Simulation summary

| Formula | Space group | Case | observed | Functional | Remark | Result |
|---|---|---|---|---|---|---|
| tetragonal CuGaMg2S4 | #121 | - | - | hybrid DFT (HSE06) | - | calculated largest energy gap near the Fermi level 2.978 eV; calculated energy separation between the highest filled and lowest empty states 2.978 eV |
| In2Al4P3As3 | P3m1 | Ga substituting for In (next to 3 As and 1 P), 1 in 8 | - | hybrid DFT (HSE06) | - | calculated largest energy gap near the Fermi level 1.774 eV; calculated energy separation between the highest filled and lowest empty states 1.774 eV |
| monoclinic In3N7Sc3Y | #8 | - | - | DFT (PBEsol) | - | calculated largest energy gap near the Fermi level 1.351 eV; calculated energy separation between the highest filled and lowest empty states 1.351 eV |
| BaSc2Te4 | Cmcm | Zr substituting for Sc, 1 in 8 | - | DFT (r2SCAN) | - | calculated largest energy gap near the Fermi level 0.316 eV; calculated energy separation between the highest filled and lowest empty states 0.000 eV |
| orthorhombic Cl5Cs2ISn2 | #38 | Te dopant on a Cl site (site 1 of 3), 1 in every 20 substituted | - | DFT (PBEsol) | doubtful | calculated largest energy gap near the Fermi level 0.298 eV |
| orthorhombic AsCa2MgSb | #36 | Sc dopant on a Ca site (9-fold site), 1 in every 12 substituted | - | optB88-vdW | - | calculated largest energy gap near the Fermi level 0.994 eV; calculated energy separation between the highest filled and lowest empty states 0.000 eV |
| antifluorite CMg2 | - | W dopant on a Mg site, 1 in every 32 substituted | - | DFT (r2SCAN) | doubtful: the moment doesn't fit the electron count, so bands are partly filled on this k-mesh | calculated largest energy gap near the Fermi level 0.946 eV; calculated energy separation between the highest filled and lowest empty states 0.000 eV |
| cubic Ba6S8Zr | #225 | - | - | RS-DDH | - | calculated largest energy gap near the Fermi level 3.737 eV; calculated energy separation between the highest filled and lowest empty states 3.737 eV |
| triclinic Al2As5Ga4P | #1 | neutral As antisite on the Al site (site 1 of 2), 24 atoms per supercell | - | DD-RSH-CAM | - | calculated largest energy gap near the Fermi level 0.395 eV; calculated energy separation between the highest filled and lowest empty states 0.395 eV |
| hexagonal Br2Mn | #186 | neutral vacant Br site (site 2 of 2), 24 atoms per supercell | Br2Mn (P-3m1): band gap = 4.4 eV (film, 1 layer, 1.7 K, scanning tunnelling spectroscopy) | DFT (LDA) | - | calculated largest energy gap near the Fermi level 0.622 eV; calculated energy separation between the highest filled and lowest empty states 0.101 eV |
| triclinic AlS10Te6Zn15 | #1 | - | - | B1WC | - | calculated largest energy gap near the Fermi level 1.392 eV; calculated energy separation between the highest filled and lowest empty states 0.000 eV |
| Sn2ZnO3 | Pmn21 | neutral O vacancy (next to 1 Sn and 2 Zn), 24-atom cell | - | hybrid DFT (HSE06) | - | calculated largest energy gap near the Fermi level 1.182 eV; calculated energy separation between the highest filled and lowest empty states 1.182 eV |
| rhombohedral Mg2S7Zn5 | #160 | - | - | hybrid DFT (HSE06) | - | calculated largest energy gap near the Fermi level 3.506 eV; calculated energy separation between the highest filled and lowest empty states 3.506 eV |
| MgMoF5 | C2/c | Na substituting for Mg, 1 in 4 | - | B3LYP | not the ground state; doubtful: the k-mesh, or the interpolation on it, may be too coarse | calculated largest energy gap near the Fermi level 1.983 eV; calculated energy separation between the highest filled and lowest empty states 0.574 eV |
| Zn2Si3O8 | C2/m | neutral O vacancy (next to 3 Si and 1 Zn), 39-atom cell | - | hybrid DFT (HSE06) | - | calculated largest energy gap near the Fermi level 4.150 eV; calculated energy separation between the highest filled and lowest empty states 4.150 eV |
| KAuSe | Cmcm | Zn substituting for Au, 1 in 8 | - | DFT (r2SCAN) | doubtful: a missing or small moment may come from starting with too little spin, or none | calculated largest energy gap near the Fermi level 1.709 eV; calculated energy separation between the highest filled and lowest empty states 0.000 eV |
| orthorhombic Li2O3Si | #36 | - | - | DFT (PBEsol) | - | calculated largest energy gap near the Fermi level 5.199 eV; calculated energy separation between the highest filled and lowest empty states 5.199 eV |
| AgAlS2 | P3m1 | Ca substituting for Ag, 1 in 9 | undoped AgAlS2 (chalcopyrite, I-42d): band gap = 3.13 eV | hybrid DFT (HSE06) | - | calculated largest energy gap near the Fermi level 2.113 eV; calculated energy separation between the highest filled and lowest empty states 0.000 eV |
| MgCd6Se3Te4 | R3m | - | - | HSE12s | - | calculated largest energy gap near the Fermi level 1.214 eV; calculated energy separation between the highest filled and lowest empty states 1.214 eV |
| trigonal Hf2S4Se2Ti | #164 | Br dopant on a Se site, 1 in every 8 substituted | - | r2SCAN+D3(BJ) | - | calculated largest energy gap near the Fermi level 0.443 eV; calculated energy separation between the highest filled and lowest empty states 0.000 eV |
| wolframite-type MoNiO4 | - | - | band gap = 1.7 eV (polycrystal, 295 K, optical reflectance edge); MoNiO4 (C2/m): ordered moment = 1.62 μB (for Ni, 1.5 K, neutron powder diffraction) | r2SCANh | not the ground state | calculated largest energy gap near the Fermi level 2.638 eV; calculated energy separation between the highest filled and lowest empty states 2.638 eV; max. atomic spin moment ms 1.717 Bohr magnetons |
| orthorhombic Ga2STe2 | #44 | neutral S self-interstitial, 35 atoms per supercell | - | hybrid DFT (HSE06) | - | calculated largest energy gap near the Fermi level 2.038 eV; calculated energy separation between the highest filled and lowest empty states 2.038 eV |
| half-Heusler GeNiZr | - | Sb dopant on a Ge site, 1 in every 8 substituted | - | DFT (r2SCAN) | - | calculated largest energy gap near the Fermi level 0.813 eV; calculated energy separation between the highest filled and lowest empty states 0.000 eV |
| B3 BeTe | - | S dopant on a Te site, 1 in every 27 substituted | undoped BeTe (F-43m): band gap = 2.8 eV (indirect) | DFT (r2SCAN) | - | calculated largest energy gap near the Fermi level 2.354 eV; calculated energy separation between the highest filled and lowest empty states 2.354 eV |
| monoclinic Cd7MgSe6Te2 | #5 | neutral Cd antisite on the Te site, 32 atoms per supercell | - | DFT (PBEsol) | doubtful: it relaxed to a cell whose proportions differ from the given one's by over 8% | calculated largest energy gap near the Fermi level 0.592 eV; calculated energy separation between the highest filled and lowest empty states 0.592 eV |
| orthorhombic ordered CdS0.5Se0.5 | #24 | - | - | DD-RSH-CAM | - | calculated largest energy gap near the Fermi level 2.159 eV; calculated energy separation between the highest filled and lowest empty states 2.159 eV |
| In4AlP3Sb2 | I-4m2 | - | - | DD-RSH-CAM | - | calculated largest energy gap near the Fermi level 0.825 eV; calculated energy separation between the highest filled and lowest empty states 0.825 eV |
| tetragonal ordered Ge0.5Si0.5O2 | #82 | Ga dopant on a Ge site, 1 in every 5 substituted | - | DD-RSH-CAM | doubtful: the k-mesh, or the interpolation on it, may be too coarse | calculated largest energy gap near the Fermi level 6.373 eV; calculated energy separation between the highest filled and lowest empty states 0.000 eV |
| tetragonal Ba2MnO6W | #139 | Ta dopant on a W site, 1 in every 4 substituted | - | DFT (PBEsol) | not the ground state | calculated largest energy gap near the Fermi level 0.290 eV; calculated energy separation between the highest filled and lowest empty states 0.000 eV |
| monoclinic BGa2P3 | #8 | In dopant on a B site, 1 in every 6 substituted | - | GW (G₀W₀@r2SCAN) | - | calculated largest energy gap near the Fermi level 1.701 eV; calculated energy separation between the highest filled and lowest empty states 1.701 eV |
| Ga8Se3S5 | P1 | - | - | PBEsol+D3 | - | calculated largest energy gap near the Fermi level 1.348 eV; calculated energy separation between the highest filled and lowest empty states 1.348 eV |
| trigonal SSe2Zn3 | #156 | neutral vacant Zn site (site 4 of 6), 36 atoms per supercell | - | hybrid DFT (HSE06) | doubtful: the moment doesn't fit the electron count, so bands are partly filled on this k-mesh | calculated largest energy gap near the Fermi level 2.481 eV; calculated energy separation between the highest filled and lowest empty states 0.000 eV; net magnetic moment of the simulation cell (spin only) 0.500 Bohr magnetons; max. atomic spin moment ms 0.065 Bohr magnetons |